First-principles data

At the r2SCAN level, Cu substituting for Pb in Pb2HfTiO6 (space group I4mm) (1 in 8) shows a total magnetization of the cell of 1 Bohr magnetons and a largest on-site spin moment of 0.614 Bohr magnetons. At the LDA level, a substitutional Mn impurity at the Sb site (next to 6 Se) in GeSb2Se2Te2 (space group R3m) (1 in every 8 substituted) (remark: doubtful: the moment doesn't fit the electron count, so bands are partly filled on this k-mesh) shows a total magnetization of the cell of 4.595 Bohr magnetons and a largest on-site spin moment of 4.483 Bohr magnetons. According to HSE06@PBE, the (10-11) surface of ilmenite-type lithium metaniobate (17.3 Å thick) has a theoretical band gap of 5.6 eV. In experiments on bulk LiNbO3 (R3c), the band gap is 3.88 eV (UV absorption edge). According to HSE06@PBE, a free-standing 2D crystal of SnSSe (space group P3m1) (2 ML) has a theoretical lowest direct bandgap of 1.859 eV. At the PBE level, a neutral Ni vacancy in NiO (space group R-3m) (28-atom cell) shows a theoretical widest band gap in the vicinity of the Fermi level of 0.553 eV and a theoretical energy of the lowest unoccupied state relative to the highest occupied state of 0.000 eV. As measured, undoped NiO (R-3m) has a band gap of 4.0 eV (powder, O K-edge x-ray emission and absorption). At the PBE level, a substitutional F impurity at the O site (site 1 of 2) in trirutile magnesium antimonate (1 in every 24 substituted) (remark: doubtful: it includes the strain energy of another functional's geometry) shows a substitution energy of -0.8 eV. According to PBE, α-quartz silicon(IV) oxide has a volume of 13 Å3/atom. In experiments on it, the volume is 12.58 Å³/atom (298 K, diffraction). According to PBE, the (010) surface of Sc2TaNbO8 (space group Cmmm) (3.5 Å thick) has an electron affinity (EA) of 4.2 eV. According to LDA, In3Ga2AlAs3N3 (space group P3m1) (remark: doubtful: it includes the strain energy of another functional's geometry) has a mixing energy relative to In3Ga2AlAs6 and In3Ga2AlN6 in the P3m1 structure of 239.9 meV/atom. According to PBE, a free-standing 2D crystal of ferrous selenide (remark: doubtful) has a vacuum work function of 4.4 eV. At the HSE06@PBE level, ZnSiS3 (space group Cc) shows a theoretical lowest direct bandgap of 3.568 eV. At the PET-OMat-S (machine-learned potential) level, a neutral Mo vacancy in A15 Mo3Ga (space group Pm-3n) (32-atom cell, Ga-rich) shows a formation enthalpy of 2.4 eV. According to PBE, a substitutional Ga impurity at the Hg site in CdHgS2 (space group R3m) (1 in every 7 substituted) has an a-axis lattice constant of 4.214 angstrom, a c-axis lattice parameter of 20.49 angstrom, an average bond length at the dopant site (4 nearest neighbors) of 2.346 angstrom and a change in average atomic volume of -0.688 %. According to PET-OMat-S (machine-learned potential), Mg2MnB6 (space group C2/m) has a minimum optical phonon frequency ω_min at the Γ point (imaginary modes negative) of 213.5 cm⁻¹. At the PBE level, the (110) surface of Ga3P2As (space group Cmc21) (3.8 Å film) shows a surface formation energy of 0.5 J m⁻². According to LAK, GeSnO4 (space group C2) (remark: doubtful: it includes the strain energy of another functional's geometry) has a formation energy of -1.7 eV/atom. At the PBE level, a free-standing 2D crystal of In2TeS (remark: doubtful) shows a valence band maximum below the vacuum level of 5.7 eV. At the PBE level, Sn3Ge6SeS5Te3 (space group P31m) (remark: doubtful) shows a hole eff. mass (directional harmonic avg.) of 0.342 m_0. At the r2SCAN level, the (110) surface of full-Heusler LiPd2Ge (8.5 Å thick) shows an average DOS within approximately ±0.2 eV of the Fermi level of 0.370 states/eV per atom. At the optB86b-vdW level, TaNbC2 (space group P4/mmm) shows a theoretical band gap of 0.0 eV. At the PBE+U level, the (11-20) surface of O2-lithium cobaltate (7.0 Å thick) (remark: doubtful: it includes the strain energy of another functional's geometry) shows a surface formation energy of 2.5 J m⁻². At the PBE level, the (111) surface of awaruite (Ni3Fe) (8.1 Å thick) shows a vacuum work function of 5.0 eV. At the PBEsol level, SnGeSi2O8 (space group P1) shows a static dielectric constant κ of 5. According to r2SCAN+rVV10, the (001) surface of CrB-type nickel monoboride (6.0 Å thick) has a theoretical band gap of 0.0 eV. As measured, bulk NiB (Cmcm) has a band gap of 0 eV (metallic, no gap).